Computed values

Compound; Symmetry; Case; Theory; Volume [Å³/atom]; lab value
hexagonal La₃CuZrS₇; P6₃, hexagonal; under biaxial strain of +2.4% in the (101̄0) plane; DFT-HSE06; 24.4; -
awaruite (Ni₃Fe); -; -; MACE-MPA-0 (machine-learned potential); 11.2; volume = 11.14 Å³/atom (diffraction)
hexagonal HfWN₂; P6̄, hexagonal; under biaxial strain of -0.8% in the (101̄0) plane; DFT-r2SCAN; 11.4; -
Li2NbVSe4; P-6m2; -; r2SCAN-L; 17.6; -
tetragonal CaMgNiGa₂; P4/mmm, tetragonal; pressurized to 1.5 GPa; OFR2; 19.0; -
monoclinic MgZnSn₂P₄O₁₆; C2/m, monoclinic; under biaxial strain of -1.5% in the (001) plane; DFT-r2SCAN; 11.2; -
YAu3Si2; P6/mmm; -; DFT (LDA); 18.1; -
monoclinic Pb₂Cd₂SSe₃; Cm, monoclinic; pressurized to 3 GPa; PET-MAD-S 1.6+D3(BJ) (machine-learned potential); 23.8; -
hexagonal LuNi₅; P6/mmm, hexagonal; -; PET-OMat-S (machine-learned potential); 13.2; volume = 13.39 Å³/atom (diffraction)
tetragonal TaIrNi₂; P4/mmm, tetragonal; -; DFT-HSE06; 13.0; -
C7H7ClO4; P-1; at 1 GPa; rVV10; 9.5; C7H7ClO4 (P-1) at ambient pressure: volume = 10.36 Å³/atom (120 K, diffraction)
rhombohedral vanadium ditelluride (VTe₂); R3m, rhombohedral; pressurized to 1 GPa; rev-vdW-DF2; 24.3; VTe2 (C2/m) at ambient pressure: volume = 24.47 Å³/atom (diffraction)
C6H11Cl3O2; P21/c; at 4 GPa; optPBE-vdW; 8.7; C6H11Cl3O2 (P21/c) at ambient pressure: volume = 11.18 Å³/atom (203 K, diffraction)
orthorhombic InSbTe₃; Cmc2₁, orthorhombic; -; r2SCAN+D3(BJ); 32.6; -
tetragonal Ru₂Co₄PtGeSi₄; I4mm, tetragonal; -; MACE-MPA-0 (machine-learned potential); 12.0; -
TlInS; C2/m; -; DFT-r2SCAN; 28.4; -